First-principles data

hexagonal Mg7 Ti1 (P-6m2), under biaxial strain of -0.75% in the (0001) plane by PBE → computed band gap 0.00 eV
rhombohedral C6 Si5 Sn1 (R3), under biaxial strain of -1.6% in the (0001) plane by HSE06@PBE → computed band gap 3.05 eV
NbWMoS6 (Cm) by r2SCAN+D3(BJ) → computed band gap 0.00 eV
tetragonal Co1 Fe2 Ni1 (P4/mmm), under biaxial strain of -1% in the (100) plane by PBEsol → computed band gap 0.00 eV
trigonal ordered Ga0.5Al0.5Sb (P3m1) by SCAN → computed band gap 0.25 eV
I2 Te2 Zr1, nanosheet by LDA → computed band gap 0.99 eV
gamma-indium(II) selenide (R3m) by r2SCAN+D4 → computed band gap 0.84 eV [lab value: band gap 1.29 eV (γ)]
ceria (ceric oxide), under biaxial strain of +0.5% in the (001) plane by HSE06 → computed band gap 3.54 eV [lab value: unstrained CeO2 (fluorite, Fm-3m): band gap 3.2 eV (single crystal, UV-visible absorption)]
MgZn3O4 (P3m1) by HSE06@PBE → computed band gap 2.99 eV [lab value: Mg0.25Zn0.75O (alloy, wurtzite, P63mc): band gap 3.8 eV (film, 300 K, optical absorption)]
orthorhombic Au2 Ga1 Sb1 (Pmn2_1), in the Pt2GaSb lattice by PBE → computed band gap 0.00 eV
BaMn2Bi2 (I4/mmm), +2.4% biaxial strain in the (100) plane by r2SCAN → computed band gap 0.40 eV
orthorhombic Mo1 N2 Nb1 (Imm2), under biaxial strain of +3% in the (001) plane by r2SCAN+rVV10 → computed band gap 0.00 eV
trigonal Al2 Ga1 Sb3 (P3m1) by GW (G0W0 from PBE) → computed band gap 0.82 eV
La3Pt3Sb4 (I-43d), on the lattice of La3Pt3Bi4 by r2SCAN → computed band gap 0.00 eV
tetragonal C1 Fe1 O2 Sr1 (P4/mmm), NSP calculation by HSE06 → computed band gap 0.00 eV
trigonal Mg1 Pb2 Te8 Zn5 (P3m1) by HSE06@PBE → computed band gap 1.41 eV
monoclinic Cu1 Li1 O1 (C2/c), at 2.5 gigapascals by r2SCAN+D3(BJ) → computed band gap 0.47 eV
triclinic Ag1 Br8 In2 Rb1 (P-1) by HSE06@PBE → computed band gap 1.96 eV
trigonal Cl1 P1 Zn2 (P3m1), biaxially strained by +1.5% in the (0001) plane, cell otherwise fixed by PBEsol+D3 → computed band gap 0.00 eV
tetragonal ordered Sn0.3Si0.7 (I-4m2), ε_[001] = +0.75%, uniaxial by PBEsol → computed band gap 0.00 eV
AgCuS (Cmcm) by HSE06 (remark: doubtful: the step to a band edge, which was taken from another method's bands, may not hold here) → computed band gap 0.98 eV [lab value: AgCuS (room-temperature orthorhombic (beta), Cmc21): band gap 0.9 eV (optical diffuse reflectance)]
monoclinic Al1 Ga1 In1 P3 (Cm), under biaxial strain of +1.5% in the (100) plane by GW (G0W0 from PBE) → computed band gap 1.99 eV
rhombohedral ordered In1.5Al0.5O3 (R3), uniaxially strained by -2.4% along [0001], zero transverse strain by HSE06@PBE → computed band gap 3.24 eV
CO2 (P42/mnm) by PBE0 → computed band gap 2.85 eV
trigonal Cs4 F12 Pt1 Rh1 (P-3m1) by PBE → computed band gap 0.00 eV
tetragonal ordered Zr0.5Hf0.5O2 (P-4m2) by GW (G0W0 from PBE) → computed band gap 5.83 eV
tetragonal Ba2 O6 Sn1 Zr1 (P4/mmm), ε_[001] = -3%, uniaxial by HSE06@PBE → computed band gap 4.39 eV [lab value: unstrained BaZr0.5Sn0.5O3 (alloy, Pm-3m): band gap 4.2 eV (UV-vis diffuse reflectance at room temperature)]
monoclinic C1 O8 Si3 (C2) by LDA → computed band gap 5.73 eV
tetragonal LaAlO3 (lanthanum aluminium oxide) (I4/mcm) by GW (G0W0 from PBE) → computed band gap 4.84 eV [lab value: LaAlO3 (perovskite, R-3c): band gap 5.6 eV]
Ca2ScTaO6 (P4/mmm) by HSEsol → computed band gap 3.25 eV
trigonal ordered Sc0.5Al0.5N (P3m1) by mBJ → computed band gap 4.14 eV
tetragonal ZrSiTe (zirconium silicon telluride) (P4/nmm), in the ZrGeTe lattice by LDA → computed band gap 0.00 eV